Calculated properties

We ran r2SCAN+rVV10 on NbFeTe₂ [P3m1] and found that its volume per atom is 25 Å^3/atom. Experimentally, NbFeTe2 (Pmna) has a volume of 22.38 Å³/atom (diffraction).

When GaZn₃Mn₄ [Im3̄m] is calculated with r2SCAN, the volume per atom is 14 Å^3/atom.

We ran r2SCAN on Mo₃YO₆ [C2/m] and found that its volume per atom is 12 Å^3/atom.

When La2Fe2GeSi3 [Amm2] is calculated with r2SCAN, the volume per atom is 19 Å^3/atom.